DFT results

LDA predicts that CdMnSc<sub>2</sub>C (space group P4/mmm) (remark: not the ground state; doubtful) has a single-crystal elastic constant C33 of 386.4 GPa, a single-crystal elastic constant C44 of 74.66 GPa, a Poisson's ratio ν<sub>H</sub> in the Hill approximation of 0.252, a longitudinal sound velocity v<sub>l</sub> (polycrystalline) of 6.541 km s⁻¹, an aggregate shear-wave velocity V<sub>S</sub> of 3.768 km s⁻¹ and a Debye temperature Θ<sub>D</sub> from the average sound velocity of 505.2 K.
PBEsol predicts that Mg<sub>4</sub>Y<sub>3</sub>Sr (space group P4/mmm) (keeping the SrCa<sub>3</sub>Mg<sub>4</sub> lattice) has a single-crystal elastic constant C33 of 34.52 GPa, a single-crystal elastic constant C44 of 26.16 GPa, a Poisson's ratio ν<sub>H</sub> in the Hill approximation of 0.234, a longitudinal sound velocity v<sub>l</sub> (polycrystalline) of 3.937 km s⁻¹, an aggregate shear-wave velocity V<sub>S</sub> of 2.320 km s⁻¹ and a Debye temperature Θ<sub>D</sub> from the average sound velocity of 242.4 K.
PBEsol predicts that In4NAs3 (space group P3m1) has a single-crystal elastic constant C33 of 123.1 GPa, a single-crystal elastic constant C44 of 21.28 GPa, a Poisson's ratio ν<sub>H</sub> in the Hill approximation of 0.334, an empirically predicted hardness H<sub>V</sub> of 3.557 GPa, a longitudinal sound velocity v<sub>l</sub> (polycrystalline) of 4.016 km s⁻¹ and an aggregate shear-wave velocity V<sub>S</sub> of 2.006 km s⁻¹.
PBEsol gives Cu<sub>8</sub>Li (space group I4/mmm) a single-crystal elastic constant C33 of 178.4 GPa, a single-crystal elastic constant C44 of 79.93 GPa, a Poisson's ratio ν<sub>H</sub> in the Hill approximation of 0.331, a longitudinal sound velocity v<sub>l</sub> (polycrystalline) of 5.009 km s⁻¹, an aggregate shear-wave velocity V<sub>S</sub> of 2.517 km s⁻¹ and a Debye temperature Θ<sub>D</sub> from the average sound velocity of 374.1 K.
PBEsol predicts that Ni<sub>2</sub>TiZrSi<sub>2</sub> (space group R3m) has a single-crystal elastic constant C33 of 285.1 GPa, a single-crystal elastic constant C44 of 91.02 GPa, a Poisson's ratio ν<sub>H</sub> in the Hill approximation of 0.262, a longitudinal sound velocity v<sub>l</sub> (polycrystalline) of 7.061 km s⁻¹, an aggregate shear-wave velocity V<sub>S</sub> of 4.012 km s⁻¹ and a Debye temperature Θ<sub>D</sub> from the average sound velocity of 538.8 K.
HSE06 gives Ba2PtNi3 (space group R-3m) a single-crystal elastic constant C33 of 130.2 GPa, a single-crystal elastic constant C44 of 24.60 GPa, a Poisson's ratio ν<sub>H</sub> in the Hill approximation of 0.356, a longitudinal sound velocity v<sub>l</sub> (polycrystalline) of 3.490 km s⁻¹, an aggregate shear-wave velocity V<sub>S</sub> of 1.649 km s⁻¹ and a Debye temperature Θ<sub>D</sub> from the average sound velocity of 208.4 K.
r2SCAN gives AuNi2InSb (space group P3m1) a single-crystal elastic constant C33 of 191.1 GPa, a single-crystal elastic constant C44 of 43.87 GPa, a Poisson's ratio ν<sub>H</sub> in the Hill approximation of 0.344, a longitudinal sound velocity v<sub>l</sub> (polycrystalline) of 4.120 km s⁻¹, an aggregate shear-wave velocity V<sub>S</sub> of 2.007 km s⁻¹ and a Debye temperature Θ<sub>D</sub> from the average sound velocity of 261.2 K.
PBEsol predicts that AgCo<sub>2</sub>Ta<sub>2</sub> (space group P4/mbm) has a single-crystal elastic constant C33 of 327.4 GPa, a single-crystal elastic constant C44 of 91.97 GPa, a Poisson's ratio ν<sub>H</sub> in the Hill approximation of 0.332, a longitudinal sound velocity v<sub>l</sub> (polycrystalline) of 4.872 km s⁻¹, an aggregate shear-wave velocity V<sub>S</sub> of 2.443 km s⁻¹ and a Debye temperature Θ<sub>D</sub> from the average sound velocity of 335.7 K.
PBEsol gives CdScSbS (space group R3m) (on the lattice of CdInSbS) a single-crystal elastic constant C33 of 71.01 GPa, a single-crystal elastic constant C44 of 6.70 GPa, a Poisson's ratio ν<sub>H</sub> in the Hill approximation of 0.409, a longitudinal sound velocity v<sub>l</sub> (polycrystalline) of 3.455 km s⁻¹, an aggregate shear-wave velocity V<sub>S</sub> of 1.358 km s⁻¹ and a Debye temperature Θ<sub>D</sub> from the average sound velocity of 147.8 K.
PBEsol predicts that NiHfC<sub>2</sub> (space group P4/nmm) has a single-crystal elastic constant C33 of 566.5 GPa, a single-crystal elastic constant C44 of 85.33 GPa, a Poisson's ratio ν<sub>H</sub> in the Hill approximation of 0.287, a longitudinal sound velocity v<sub>l</sub> (polycrystalline) of 6.212 km s⁻¹, an aggregate shear-wave velocity V<sub>S</sub> of 3.395 km s⁻¹ and a Debye temperature Θ<sub>D</sub> from the average sound velocity of 525.3 K.
PBEsol gives Rh<sub>2</sub>YMgGe<sub>2</sub> (space group P-3m1) a single-crystal elastic constant C33 of 162.3 GPa, a single-crystal elastic constant C44 of 60.19 GPa, a Poisson's ratio ν<sub>H</sub> in the Hill approximation of 0.286, a longitudinal sound velocity v<sub>l</sub> (polycrystalline) of 5.089 km s⁻¹, an aggregate shear-wave velocity V<sub>S</sub> of 2.786 km s⁻¹ and a Debye temperature Θ<sub>D</sub> from the average sound velocity of 359.3 K.
PBEsol gives MgZn2O3 (space group P-3m1) a single-crystal elastic constant C33 of 314.6 GPa, a single-crystal elastic constant C44 of 71.03 GPa, a Poisson's ratio ν<sub>H</sub> in the Hill approximation of 0.300, a longitudinal sound velocity v<sub>l</sub> (polycrystalline) of 7.020 km s⁻¹, an aggregate shear-wave velocity V<sub>S</sub> of 3.755 km s⁻¹ and a Debye temperature Θ<sub>D</sub> from the average sound velocity of 587.1 K.
rVV10 gives CaH<sub>2</sub>Se<sub>2</sub> (space group P-3m1) (keeping the CaH<sub>2</sub>S<sub>2</sub> lattice) a single-crystal elastic constant C33 of 50.00 GPa, a single-crystal elastic constant C44 of 22.03 GPa and a Poisson's ratio ν<sub>H</sub> in the Hill approximation of 0.372.
PBEsol gives CdRuBa<sub>2</sub>N (space group P4/mmm) (keeping the Ba<sub>2</sub>RuZnN lattice) a single-crystal elastic constant C33 of 292.7 GPa, a single-crystal elastic constant C44 of 25.84 GPa, a Poisson's ratio ν<sub>H</sub> in the Hill approximation of 0.310, a longitudinal sound velocity v<sub>l</sub> (polycrystalline) of 4.015 km s⁻¹, an aggregate shear-wave velocity V<sub>S</sub> of 2.106 km s⁻¹ and a Debye temperature Θ<sub>D</sub> from the average sound velocity of 242.8 K.
PBEsol predicts that YScSe (space group P4/nmm) has a single-crystal elastic constant C33 of 148.4 GPa, a single-crystal elastic constant C44 of 55.08 GPa, a Poisson's ratio ν<sub>H</sub> in the Hill approximation of 0.248, a longitudinal sound velocity v<sub>l</sub> (polycrystalline) of 5.099 km s⁻¹, an aggregate shear-wave velocity V<sub>S</sub> of 2.953 km s⁻¹ and a Debye temperature Θ<sub>D</sub> from the average sound velocity of 353.3 K.
PBEsol predicts that Sr3Rh7Cu2 (space group R-3m) has a single-crystal elastic constant C33 of 220.2 GPa, a single-crystal elastic constant C44 of 52.02 GPa, a Poisson's ratio ν<sub>H</sub> in the Hill approximation of 0.336, a longitudinal sound velocity v<sub>l</sub> (polycrystalline) of 4.757 km s⁻¹, an aggregate shear-wave velocity V<sub>S</sub> of 2.364 km s⁻¹ and a Debye temperature Θ<sub>D</sub> from the average sound velocity of 305.1 K.
PBEsol gives Cd<sub>2</sub>Zn<sub>4</sub>Ru (space group I4/mmm) a single-crystal elastic constant C33 of 146.6 GPa, a single-crystal elastic constant C44 of 64.60 GPa, a Poisson's ratio ν<sub>H</sub> in the Hill approximation of 0.307, a longitudinal sound velocity v<sub>l</sub> (polycrystalline) of 4.521 km s⁻¹, an aggregate shear-wave velocity V<sub>S</sub> of 2.384 km s⁻¹ and a Debye temperature Θ<sub>D</sub> from the average sound velocity of 311.5 K.
As measured, Nb5Se4 (I4/m) has a Debye temperature of 298 K (polycrystal, calorimetric, low-temperature heat capacity). PBEsol gives Nb<sub>5</sub>Se<sub>4</sub> (space group I4/m) a single-crystal elastic constant C33 of 224.5 GPa, a single-crystal elastic constant C44 of 77.61 GPa, a Poisson's ratio ν<sub>H</sub> in the Hill approximation of 0.297, a longitudinal sound velocity v<sub>l</sub> (polycrystalline) of 5.144 km s⁻¹, an aggregate shear-wave velocity V<sub>S</sub> of 2.763 km s⁻¹ and a Debye temperature Θ<sub>D</sub> from the average sound velocity of 348.1 K.
r2SCAN predicts that YSi3 (space group Pm-3m) has a single-crystal elastic constant C33 of 133.3 GPa, a single-crystal elastic constant C44 of 65.63 GPa, a Poisson's ratio ν<sub>H</sub> in the Hill approximation of 0.253, a longitudinal sound velocity v<sub>l</sub> (polycrystalline) of 6.121 km s⁻¹, an aggregate shear-wave velocity V<sub>S</sub> of 3.522 km s⁻¹ and a Debye temperature Θ<sub>D</sub> from the average sound velocity of 446.8 K.
r2SCAN predicts that intermetallic Y4Pd2ZnGa (space group R-3m) (on the lattice of Y4Cu2ZnGa) has a single-crystal elastic constant C33 of 130.9 GPa, a single-crystal elastic constant C44 of 28.92 GPa, a Poisson's ratio ν<sub>H</sub> in the Hill approximation of 0.336, a longitudinal sound velocity v<sub>l</sub> (polycrystalline) of 4.361 km s⁻¹, an aggregate shear-wave velocity V<sub>S</sub> of 2.167 km s⁻¹ and a Debye temperature Θ<sub>D</sub> from the average sound velocity of 258.8 K.
PBEsol predicts that GaRh<sub>2</sub>YGe (space group P4/nmm) has a single-crystal elastic constant C33 of 197.9 GPa, a single-crystal elastic constant C44 of 42.58 GPa, a Poisson's ratio ν<sub>H</sub> in the Hill approximation of 0.380, a longitudinal sound velocity v<sub>l</sub> (polycrystalline) of 4.908 km s⁻¹, an aggregate shear-wave velocity V<sub>S</sub> of 2.159 km s⁻¹ and a Debye temperature Θ<sub>D</sub> from the average sound velocity of 281.0 K.
PBEsol predicts that In<sub>3</sub>ScC<sub>3</sub> (space group P6<sub>3</sub>/mmc) has a single-crystal elastic constant C33 of 181.0 GPa, a single-crystal elastic constant C44 of 72.04 GPa, a Poisson's ratio ν<sub>H</sub> in the Hill approximation of 0.254, a longitudinal sound velocity v<sub>l</sub> (polycrystalline) of 5.793 km s⁻¹, an aggregate shear-wave velocity V<sub>S</sub> of 3.329 km s⁻¹ and a Debye temperature Θ<sub>D</sub> from the average sound velocity of 444.8 K.
PBEsol gives Co4ZnAl3 (space group P4/mmm) a single-crystal elastic constant C33 of 305.4 GPa, a single-crystal elastic constant C44 of 150.7 GPa, a Poisson's ratio ν<sub>H</sub> in the Hill approximation of 0.240, a longitudinal sound velocity v<sub>l</sub> (polycrystalline) of 7.083 km s⁻¹, an aggregate shear-wave velocity V<sub>S</sub> of 4.140 km s⁻¹ and a Debye temperature Θ<sub>D</sub> from the average sound velocity of 610.1 K.
HSE06 gives CoV<sub>5</sub>Si<sub>2</sub> (space group P-4m2) a single-crystal elastic constant C33 of 493.4 GPa, a single-crystal elastic constant C44 of 114.8 GPa, a Poisson's ratio ν<sub>H</sub> in the Hill approximation of 0.263, a longitudinal sound velocity v<sub>l</sub> (polycrystalline) of 7.945 km s⁻¹, an aggregate shear-wave velocity V<sub>S</sub> of 4.508 km s⁻¹ and a Debye temperature Θ<sub>D</sub> from the average sound velocity of 650.1 K.